Simulation summary

When monoclinic Au1 Cu3 O2 (space group P2) is calculated with DFT-PBEsol, the ΔH$_{f}$ is -0.26 eV/atom.

We ran DFT-HSE06 on tetragonal Cu1 Hf2 N1 Zr1 (space group P4/mmm) and found that its ΔH$_{f}$ is -0.72 eV/atom.

We ran DFT-HSE06 on tetragonal Ba1 N1 Ni2 Si2 (space group I4/mmm) and found that its c$_{33}$ is 239.7 GPa, its c$_{44}$ is 59.72 GPa, its isotropic Poisson ratio (VRH) is 0.309, its longitudinal wave speed c$_{L}$ in a polycrystal is 5.780 km s⁻¹, its v$_{t}$ (polycrystal) is 3.037 km s⁻¹ and its θ$_{D}$ from the mean sound velocity is 406.7 K.

When MgSiAs2 (space group Pna21) is calculated with DFT-PBEsol, the ε$_{s}$ is 12.4.

When hexagonal Al1 O2 Pd1 (space group P6$_{3}$/mmc) (in the PdGaO$_{2}$ lattice) is calculated with DFT-r2SCAN, the mean nearest-neighbour distance is 1.977 Å and the mean bond length between the Al site and its 6 nearest neighbours is 1.945 Å.

We ran DFT (LDA) on monoclinic Hg4 S1 Se2 Te1 (space group Pm) and found that its ΔH$_{f}$ is -0.20 eV/atom.

We ran DFT-HSE06 on tetragonal As1 Pd2 Si1 Sr1 (space group I4mm) and found that its c$_{33}$ is 162.7 GPa, its c$_{44}$ is 55.25 GPa, its isotropic Poisson ratio (VRH) is 0.295, its longitudinal wave speed c$_{L}$ in a polycrystal is 4.803 km s⁻¹, its v$_{t}$ (polycrystal) is 2.590 km s⁻¹ and its θ$_{D}$ from the mean sound velocity is 323.0 K.

When unstrained SnS (Pnma) is measured, the volume is 24.54 Å³/atom (diffraction). We ran MS1 on herzenbergite (SnS) ((001) in-plane biaxial strain of -0.75%) (remark: doubtful: the cell may not be fully relaxed) and found that its volume is 25.2 A^3/atom.